According to DFT-r2SCAN, monoclinic calcium copper iridium oxide (Ca3CuIrO6) (space group #15) has an atomic volume of 12.3 Å3/atom. As measured, Ca3CuIrO6 (C2/c) has a volume of 12.33 Å³/atom (diffraction).
According to r²SCAN with HSE06 band edges, CuAlS2 (space group P-4m2) has a Fermi-level limit for hole doping measured upward from the top of the valence band of -0.34 eV and an E_C − E_F at the n-type dopability limit of 1.24 eV.
According to DFT-r2SCAN, the (10-10) surface of Fe2P-type Pt2Ge (space group P-62m) (ending in Pt over Ge, Pt and Pt2Ge) has an isotropic part of the surface stress tensor (positive for tension) of 2.5 N/m.
According to DFT-HSE06, Mg on Hf's site next to Y on Hf's site in HfO2 (space group Pca21) (remark: the host may rearrange around Mg_Hf(+1)) has a pair binding energy for (Mg_Hf–Y_Hf)× formed from Mg_Hf• + Y_Hf′ (positive = bound) of 0.89 eV.
At the DFT-r2SCAN level, a dilute solid solution of gallium in orthorhombic MoGe2 (remark: it replaces Ge; with a chemical potential of -0.14 eV for the replaced atom) shows a solution energy relative to the elemental solute of -0.02 eV.
According to DFT-HSE06, a N-for-O substitution paired with a La-for-Zr substitution in monoclinic ZrO2 (remark: the host may rearrange around La_Zr–N_O(+6); La_Zr–N_O(+6) may not be converged; the host may rearrange around La_Zr(+2)) has a pair binding energy for Fermi level at the host's own trapped hole's level (positive = bound) of 1.21 eV.
According to DFT-r2SCAN, the (010) surface plane of orthorhombic cesium zinc fluoride (Cs4Zn3F10) (space group #64) (terminated by CsF over Zn) has a shift of the outer F atoms toward the vacuum, relative to the slab midplane of -0.03 Å and a shift of the outer Cs atoms toward the vacuum, relative to the slab midplane of -0.10 Å.
At the DFT-r2SCAN level, the (101) surface plane of tetragonal scandium silver nitride (Sc3AgN) (space group #140) (terminated by a half layer of ScAg over Sc) shows an isotropic part of the surface stress tensor (positive for tension) of 0.8 N/m.
At the DFT-r2SCAN level, the (110) surface of rock-salt SnP (space group Fm-3m) (ending in SnP over SnP) shows a shift of the outer Sn atoms toward the vacuum, relative to the slab midplane of -0.13 Å and a shift of the outer P atoms toward the vacuum, relative to the slab midplane of 0.06 Å.
At the DFT-r2SCAN level, the (100) surface plane of orthorhombic holmium iron boride (Ho3FeB7) (space group #63) (terminated by Ho3FeB7 over Ho3FeB7) shows a WF of 3.82 eV.
According to r²SCAN with HSE06 band edges, a F-for-O substitution in trigonal magnesium niobium oxide (Mg4Nb2O9) (space group #165) (6f position, fractional coordinates 0.29, 0, 0.25) has a photoluminescence linewidth at 300 K for recombination of a valence-band hole with the defect in charge state 0 of 0.70 eV.
According to DD-RSH-CAM, a vacancy on the P sublattice in defect zinc-blende Si3P4 has a donor level (+1/0) above E_v of 0.34 eV, a donor ionization energy (+1/0) of 0.58 eV, an acceptor ionization energy (0/−1) of 0.63 eV and an acceptor level (0/−1) below E_c of 0.29 eV.
According to r²SCAN+rVV10 with HSE06 band edges, Cl on S's site in Ba3Sb2S7 (space group C2/c) (site 8f at 0.25 0.1 0.63) (remark: further charges may be stable) has a zero-phonon line (ZPL) for hole capture at q = 0 of 1.46 eV, a relaxation energy for hole capture in charge state 0 of 0.67 eV, an average phonon energy for hole capture in charge state 0 of 18 meV, a lower-bound Huang-Rhys factor for capture of a hole by the defect with charge 0 of 37.2, a ΔE_b (classical, nonradiative hole capture, q = 0) of 0.24 eV and an emission maximum assuming radiative hole capture by a center of charge 0 of 0.79 eV.
At the r²SCAN+rVV10 level, monoclinic SrSI (space group #12) shows an atomic volume of 35.6 Å3/atom.
At the r²SCAN+U+rVV10 level, monoclinic C4H6Mn2O6 (010) (space group #14) (terminated by O (out of H2O) over 2 H (out of H2O), O, C, Mn, C, HO, HO, C, Mn, C, O, H2O, H2O and O, from the bulk band edges) shows an electron affinity (EA) of 1.38 eV.
At the DFT-r2SCAN level, the (110) surface plane of tetragonal yttrium zirconium nitride (Y4ZrN5) (space group #87) (terminated by Y over N) shows a shift of the outer Y atoms toward the vacuum, relative to the slab midplane of -0.11 Å.